Computed values

When RbSn2Br5 (I4/mcm) is measured, the optical gap is 3.2 eV (powder, optical spectroscopy). Within PBE0, RbSn2Br5 (I4/mcm) (on the r2SCAN+rVV10 structure) is found to have a theoretical VBM–CBM gap of 3.69 eV.

Experiment gives Zr2Ni (I4/mcm) a bulk modulus of 119 GPa (CuAl2 type (C16), extrapolated to 0 K). CuAl2-type Zr2Ni (geometry optimized with r2SCAN) was studied in RPA, where its bulk elastic modulus equals 123 GPa.

ZnCo2O4 (Fd-3m) was studied in r²SCAN+D3, where its frequency of the highest optical mode at Γ with LO–TO splitting equals 732 cm-1.

Experimentally, SiS2 (Ibam) has a = 5.564 Å (structure determination, on the paper's own axes). Within revPBE+D3, orthorhombic SiS2 (Ibam) is found to have a lattice parameter a of 5.197 Å, a cell parameter along the b axis of 9.384 Å and a unit-cell parameter c of 5.485 Å.